Simulation summary

According to r²SCAN+U, monoclinic sodium ferrate(V) (space group C2/m) has a density of 3.64 g/cm³ and a states at Fermi level of 0.26 per eV per atom.

At the r²SCAN level, BaZnO2 (space group P3121) shows an energy of formation of -2.26 eV per atom.

At the r²SCAN level, Ca2Ir2I (space group P-6m2) (face: (0 0 1)) shows a share of the equilibrium shape on {0001} of 51 %.

According to r²SCAN, orthorhombic LuNiAl4 (space group Cmcm) has a net moment of 0.00 μB per atom.

According to r²SCAN, rhombohedral ErNi3Al9 (space group R32) has a volume of 15.8 Å³ per atom. Experiment gives ErNi3Al9 (R32) a volume of 16.05 Å³/atom (diffraction).

At the r²SCAN+rVV10 level, cubic Ca3Al2Si3O12 (space group Ia-3d) shows a density of 3.63 g/cm³, an energy above competing phases of -43 meV/atom and a cohesive energy of 6.51 eV/atom. In experiments on it, the density is 3.6 g/cm³ (grossular garnet, from unit cell).

According to HSE06, monoclinic K2BeH4 (space group P21/m) has a theoretical least direct gap of 5.90 eV.

According to r²SCAN, WMo2Fe2P5 (space group P-6m2) (remark: the magnetic order is undecided) has a largest atomic moment of 1.79 μB, a magnetisation of 0.00 T, a size of the spin polarisation at Fermi level of 0.0 % and a lead of parallel spins over the best other order of -2 meV per magnetic atom.

According to r²SCAN+rVV10, the (100) surface of SrOsO5 (space group P212121) has a semilocal ionisation energy of 6.35 eV and a semilocal electron affinity of 4.41 eV.

According to HSE06, orthorhombic Sr3Sn4Se7 (space group Imm2) has a theoretical least direct gap of 1.07 eV.

At the r²SCAN (Freysoldt) level, the germanium defect in Al48N48 shows a (+/−) depth of 0.746 eV, a correlation energy U of -0.888 eV and an optical ionisation energy of 2.39 eV.

At the r²SCAN+rVV10 level, cubic Ba3AuN(110) surface (space group Pm-3m) (remark: perhaps lowered by a distortion) shows a surface energy of 0.28 J/m².